First-principles data

- rock-salt TaC in Fm-3m: DFT (PBEsol) atomic volume 11.0 Å³ per atom [experimental value: volume 11.04 Å³/atom (diffraction)]
- Fe2SSe, sheet, -1.5% uniaxial strain along a shortest lattice vector: DFT (r2SCAN) (remark: doubtful: the k-mesh, or the interpolation on it, may be too coarse) vacuum work function 4.55 eV
- orthorhombic Fe$_{11}$CrY in Imm2, no. 44: DFT (PBE) unit-cell edge length a 4.672 Å, cell parameter along the b axis 8.363 Å, cell parameter along the c axis 8.490 Å
- Pb2SbNbO6 in Pmm2: DFT (PBEsol) crystal density 7.536 g/cm3, mean nearest-neighbour distance 2.052 Å, unit-cell edge length a 3.929 Å, cell parameter along the b axis 7.966 Å, cell parameter along the c axis 5.105 Å, ⟨d$_{NN}$⟩ (Nb site, 5-fold coordination) 1.946 Å
- rutile GeO$_{2}$ in P4$_{2}$/mnm, no. 136, external pressure of 15 GPa: DFT (PBE) computed lowest direct bandgap 1.967 eV [experimental value: GeO2 (rutile, P42/mnm) at ambient pressure: band gap 4.6 eV]
- rhombohedral Ni$_{3}$ZnO$_{4}$ in R$\bar{3}$m, no. 166: vdW-DF net magnetic moment μ 0.00 Bohr magnetons per atom
- La3Ti2FeO9 in P4/mmm: DFT (PBEsol) DOS near E$_{F}$ (about ±0.4 eV) 0.414 states/eV per atom, spin polarisation near the Fermi level -24.05 %
- chalcopyrite AlAgSe$_{2}$: DFT (PBEsol) atomic volume 24.1 Å³ per atom [experimental value: volume 23.83 Å³/atom (diffraction)]